Formula; Symmetry; System; Theory; Remark; Result; experiment
MnCo; Pm3̄m, No. 221; (110) plane strained biaxially by +3.6%, remaining dimensions unchanged; r2SCAN; -; lowest optical phonon frequency at Γ (imaginary shown as negative) 232.5 1/cm; -
hexagonal zinc sulphide; -; -3% uniaxial deformation along [11̄00]; PBEsol; -; mean atomic volume 18.9 Å3/atom; unstrained ZnS (P63mc): volume = 19.81 Å³/atom (diffraction)
YSc2InN; P4/mmm; -; rev-vdW-DF2; -; mean atomic volume 19.0 Å3/atom; -
B1 barium telluride; -; -; PBEsol; -; "mean κ_lat (T = 300 K) 7.969 W/m-K; isotopically pure lattice thermal conductivity κ_pure at 300 K, averaged over x, y and z 8.187 W/m-K"; -
AgIn₂PSe₂; I4̄m2, No. 119; biaxially strained by +0.5% in the (001) plane; PET-MAD-S 1.6 (machine-learned potential); -; mean atomic volume 27.3 Å3/atom; -
K₂Li₄BiAs; Pmm2, No. 25; -; HSE06; -; ΔEf -0.61 eV/atom; -
ScZr2Zn6; P6/mmm; -; HSE06; -; theoretical band gap 0.00 eV; -
AgH₃NBr; P2₁/m, No. 11; -; r2SCAN+D3(BJ); doubtful: it includes the strain energy of another functional's geometry; ΔEf -0.47 eV/atom; -
Mo₂SnS₆; P3̄m1, No. 164; -; rVV10; -; "elastic stiffness constant C33 48.66 GPa; elastic stiffness constant C44 14.66 GPa; νH 0.238"; -
HfTi₄S₄Se₆; P3m1, No. 156; -1.2% uniaxial deformation along [11̄00]; r2SCAN+D3(BJ); -; "unit-cell parameter a 3.501 Å; cell parameter along the c axis 29.77 Å; calculated density 5.071 g/cm³; average nearest-neighbor distance 2.500 Å; shortest Se–neighbor distance in the first coordination shell 2.533 Å; longest Se bond length in the first coordination shell 2.623 Å"; -
HfFe₅; F4̄3m, No. 216; +2.4% uniaxial deformation along [110]; PBEsol; -; mean atomic volume 12.6 Å3/atom; -
CaZn₂Si; R3̄m, No. 166; -; BEEF-vdW; -; ΔEf -0.13 eV/atom; -
CdSiPSb; I2₁2₁2₁, No. 24; -; WC; -; electron effective mass 0.07 m0; -
La₄S₂TeSeH₄; C2/m, No. 12; -; HSE06; -; theoretical minimum direct band gap 2.872 eV; -
CaVO₂H; P4/mmm, No. 123; -; PBEsol; "not the ground state; doubtful"; "density of states within about 0.2 eV of the Fermi energy 0.395 states/eV per atom; Hill-averaged shear modulus GH 92.53 GPa; Young's modulus (Voigt–Reuss–Hill average) 233.0 GPa; elastic stiffness constant C11 399.1 GPa; elastic stiffness constant C12 144.4 GPa; elastic stiffness constant C13 47.42 GPa"; -
In₆Te₃SeS₂; P1, No. 1; -; rVV10; -; mean atomic volume 30.3 Å3/atom; -
Zn₂Mg₃Te₅; I4̄m2, No. 119; -; PET-OMAD-S+D3(BJ) (machine-learned potential); without LO-TO splitting; maximum zone-center phonon frequency (no LO-TO splitting) 308 1/cm; -
SrAs₂Se₃S; P1, No. 1; -; PET-OMAD-S (machine-learned potential); -; ΔEf -0.63 eV/atom; -
HfCuGa₅; P4/mmm, No. 123; -; HSE06; -; ΔEf -0.21 eV/atom; -
Ag₂Zn₂AlGaTe₆; P1, No. 1; -; r2SCAN; -; lowest optical phonon frequency at Γ (imaginary shown as negative) 33.60 1/cm; -
Pd5In; P4/mmm; on the lattice of Au5In; r2SCAN; -; "average nearest-neighbor distance 2.835 Å; average distance from the Pd site to its 10 nearest neighbors 2.900 Å"; -
ScCuSSe; P3m1, No. 156; -; PBEsol; -; bulk modulus K 87 GPa; -
ZrVNbN₃; P3m1, No. 156; -; MACE-MPA-0 (machine-learned potential); -; mean atomic volume 10.7 Å3/atom; -
Al₃GaP₂As₂; Pmm2, No. 25; -; r2SCAN; -; ΔEf -0.63 eV/atom; -